LiOH·H2O (C2/m) by DFT-HSE06 → volume 7.7 Å³ per atom [observed: volume 7.59 Å³/atom (diffraction)]
huntite-type YAB by DFT-PBE → volume 9.2 Å³ per atom [observed: volume 9.03 Å³/atom (diffraction)]
MgFe3O6 (magnesium iron oxide) (R3) by DFT-r2SCAN → volume 9.9 Å³ per atom
BaHg2Zn2 (I4/mmm) by DFT-r2SCAN → volume 25.2 Å³ per atom
pyrophanite (manganese titanate) by DFT-HSE06 → volume 10.8 Å³ per atom [observed: volume 10.89 Å³/atom (diffraction)]
Gd3Cu4Ge4 (Immm) by DFT-r2SCAN → volume 17.8 Å³ per atom
NdMg4Pt3In intermetallic (Amm2) by DFT-r2SCAN → volume 20.2 Å³ per atom
Ba5Ga5Pb (P-6m2) by DFT-r2SCAN → volume 31.4 Å³ per atom